Simulation summary

At the r²SCAN+rVV10 level, AcBrCl2 [Pm] shows a V/N of 30.0 Å3/atom.
According to r2SCAN meta-GGA, Ru4Sc5La [P4/mmm] has a V/N of 19.2 Å3/atom.
Experiment gives Ni17Gd2 (P63/mmc) a volume of 13.02 Å³/atom (diffraction). At the r2SCAN meta-GGA level, Th2Ni17-type Ni17Gd2 shows a V/N of 12.3 Å3/atom.
According to r2SCAN meta-GGA, Ag9La2Ca [R-3m] has a V/N of 21.8 Å3/atom.
At the r²SCAN+U level, Fe3OF5 [C2/m] shows a V/N of 11.8 Å3/atom.
According to r2SCAN meta-GGA, In4AgPt [P4/mmm] has a V/N of 22.9 Å3/atom.
At the r2SCAN meta-GGA level, BiPd8Mg2 [Immm] shows a V/N of 16.7 Å3/atom.
According to r²SCAN+rVV10, Rb4OICl [Cmcm] has a V/N of 36.3 Å3/atom.
According to r2SCAN meta-GGA, Au2Sr4O [I4/mmm] has a V/N of 28.6 Å3/atom.
According to r2SCAN meta-GGA, Rb2CeTeO6 [Fm-3m] has a V/N of 14.9 Å3/atom.
According to r2SCAN meta-GGA, SnInLiF6 [P-31c] has a V/N of 14.3 Å3/atom.
At the r2SCAN meta-GGA level, AuCu3Y2 [Fmmm] shows a V/N of 19.1 Å3/atom.
According to r2SCAN meta-GGA, AuPt3La2Sb4 [P-4m2] has a V/N of 23.5 Å3/atom.
As measured, InDy2Ge2 (P4/mbm) has a volume of 22.20 Å³/atom (120 K, diffraction). According to r2SCAN meta-GGA, InDy2Ge2 [P4/mbm] has a V/N of 22.5 Å3/atom.
According to r2SCAN meta-GGA, VCr3Na4Se8 [R-3m] has a V/N of 20.8 Å3/atom.
According to r²SCAN+U, SnCoLi2O4 [P2/m] has a V/N of 9.9 Å3/atom.